PBEsol predicts that Ta5Mn4Ir (space group P4/mmm, tetragonal) (-1.2% [110] uniaxial strain) has a volume of 14.2 Å³ per atom.
SCAN+rVV10 predicts that Mg2Sc2Pt3 (space group R-3m, rhombohedral) (+1.5% biaxial strain parallel to (0001)) has a volume of 18.4 Å³ per atom.
MS-PBEl predicts that TaPdHg2 (space group P4/mmm, tetragonal) has a volume of 18.2 Å³ per atom.
PBEsol gives SrCaTe4 (space group P4/nbm, tetragonal) (+1.6% [110] uniaxial strain) a volume of 32.0 Å³ per atom.
r²SCAN+rVV10 gives Mn6AlGe (space group P-6m2, hexagonal) (remark: not the ground state) a volume of 13.8 Å³ per atom.
optB88-vdW predicts that Hf3Pt2CoAl3 (space group P-62m, hexagonal) has a volume of 16.8 Å³ per atom.
PBEsol gives Nb8Au (space group I4/mmm) (+2% biaxial strain in the (001) plane) a volume of 17.8 Å³ per atom.
MACE-MPA-0 (machine-learned potential) predicts that alpha-CsReO4 (space group I41/amd) has a volume of 24.1 Å³ per atom.
r²SCAN+D3(BJ) gives chlorothiazide form I (C7H6ClN3O4S2) (+0.5% biaxial strain parallel to (001)) a volume of 11.3 Å³ per atom. Measurements on unstrained C7H6ClN3O4S2 (P1) find a volume of 11.34 Å³/atom (130 K, diffraction).
PBEsol gives Ga3Al5P7As (space group R3m) (-0.75% biaxial strain in the (0001) plane) a volume of 20.4 Å³ per atom.
rev-vdW-DF2 predicts that Hf2ZrSe4Te2 (space group P-3m1, trigonal) (+1% biaxial strain parallel to (0001)) has a volume of 27.1 Å³ per atom.
LDA predicts that Lu3InC (space group Pm-3m) has a volume of 20.2 Å³ per atom.
r²SCAN gives Sc2AlB2N5 (space group R3m, rhombohedral) (at 1.5 gigapascals) a volume of 11.1 Å³ per atom.
MACE-MPA-0 (machine-learned potential) gives YZnSn (space group P63/mmc) (+0.5% biaxial strain in the (0001) plane) a volume of 23.1 Å³ per atom.
PET-OMAD-S (machine-learned potential) gives cristobalite-type GeO2 (space group P4_12_12, tetragonal) a volume of 14.8 Å³ per atom. Experiment gives GeO2 (P42/mnm) a volume of 9.22 Å³/atom (diffraction).
PET-MAD-S 1.6 (machine-learned potential) predicts that Ni3ZnO7 (space group R-3, rhombohedral) has a volume of 10.0 Å³ per atom.